Computed values

KNbO3 (P4mm) / PBE / V/N: 13 Å^3/atom [lab value: volume 12.98 Å³/atom (diffraction)]